defect chalcopyrite cadmium gallium telluride by r2SCAN, of the electrons alone, at long wavelengths -> birefringence 0.029, n 2.951 [lab value: refractive index = 3 (spectroscopic ellipsometry)]